ordered Sr0.5Ca0.5S3 (space group P-4, #81) by r2SCAN+D3(BJ) -> theoretical band gap 1.84 eV
ordered In1.25Ga0.25Al0.5O3 (space group P1, #1) by hybrid DFT (HSE06) -> calculated density 6.478 g/cm^3, average nearest-neighbor distance ⟨dNN⟩ 1.968 Å, a 6.083 Å, lattice parameter b 6.109 Å, c-axis length 6.142 Å, average nearest-neighbor distance around In (CN = 6) 2.173 Å
Zr3MgN (space group Pmmm, #47) by r2SCAN+SOC -> formation energy per atom -0.80 eV per atom
BaKSb (space group F-43m, #216) by DFT (PBEsol) -> electron band mass 0.23 m₀
NiMn2Pt6Fe3 (space group C2/m, #12) by DFT (PBEsol) (remark: not the ground state) -> bulk modulus B 213 GPa
InRh2Cd (space group Fm-3m, #225) by DFT (PBEsol) -> formation energy per atom -0.31 eV per atom
MgHf3ZrZn (space group I4/mmm) by DFT (r2SCAN) -> DOS near EF (about ±0.4 eV) 0.706 states/eV per atom, shear modulus (VRH average) 43.88 GPa, Young's modulus (Voigt–Reuss–Hill average) 113.0 GPa, maximum zone-centre phonon frequency ω_max of the modelled cell 249.7 cm⁻¹, ΔH_mix relative to MgZr4Zn (P4/mmm) and MgHf4Zn (P4/mmm) 10.31 meV per atom, Poisson's ratio from the Hill-averaged bulk and shear moduli 0.288
H6S2IBr (space group R3m, #160) by LAK (remark: doubtful) -> electron band mass 0.68 m₀
Sn2Si7C (space group R3m, #160) by DFT (PBEsol) -> V/N 20.4 Å3/atom
HgK2Se2 (space group I4/mmm, #139) by PET-OMat-S (machine-learned potential) -> shear modulus (VRH average) 4.71 GPa, Young's modulus (Voigt–Reuss–Hill average) 12.65 GPa, elastic modulus C11 21.79 GPa, elastic modulus C12 10.34 GPa, elastic modulus C13 5.72 GPa, elastic modulus C33 33.58 GPa
Cu4RhFe (space group Amm2, #38) by DFT (PBEsol) -> calculated density 9.637 g/cm^3, average nearest-neighbor distance ⟨dNN⟩ 2.502 Å, a 4.174 Å, lattice parameter b 7.673 Å, c-axis length 4.443 Å, Cu-site bond length averaged over the 12 nearest neighbours 2.561 Å
SrYAu2Zn2 (space group P-3m1) by DFT (PBEsol) -> V/N 22.2 Å3/atom
GaRuMg2 (space group P63/mmc, #194) by vdW-DF2 -> formation energy per atom -0.25 eV per atom
ordered HfS0.5SeTe0.5 (space group P3m1, #156) by rVV10 (remark: without LO-TO splitting) -> highest optical phonon frequency at Γ 281 cm⁻¹
AuCu4 (space group I4/m) by DFT (r2SCAN) -> V/N 12.7 Å3/atom
defect stannite ZnGa2Se4 (space group I-42m) by DFT (PBEsol) -> maximum zone-centre phonon frequency ω_max of the modelled cell 267.9 cm⁻¹
ZrS2 (space group P63mc, #186), under biaxial strain of -4.5% in the (0001) plane by rSCAN -> theoretical band gap 0.85 eV; vs measured: unstrained ZrS2 (1T octahedral layered, P-3m1): band gap 1.68 eV
Cs5AuI4 (space group I4/mmm) by DFT (PBEsol) (remark: without LO-TO splitting) -> highest optical phonon frequency at Γ 75 cm⁻¹
VGeAs (space group I4mm) by DFT (PBEsol) -> bulk modulus B 140 GPa
Ga6PAs3Sb2 (space group P-4m2, #115) by hybrid DFT (HSE06) -> theoretical direct band gap 0.905 eV
ordered Mg0.6Zn0.4O (space group I4/mmm, #139) by evGW0@r2SCAN -> theoretical direct band gap 5.715 eV
1T-HfTe2 (space group P-3m1) by DFT-LDA -> frequency of the lowest Γ-point optical mode (negative values denote imaginary frequencies) 106.0 cm⁻¹
Hf3Ba4O10 (space group I4/mmm, #139) by MACE-MPA-0+D3(BJ) (machine-learned potential) -> elastic modulus C44 62.66 GPa, Poisson's ratio from the Hill-averaged bulk and shear moduli 0.268, polycrystalline P-wave velocity 5.595 km s⁻¹, polycrystalline transverse sound velocity 3.152 km s⁻¹, Debye temperature derived from elastic moduli 418.3 K
Li2CaLa3Co3Cu3 (space group C2) by DFT (r2SCAN) -> formation energy per atom 0.13 eV per atom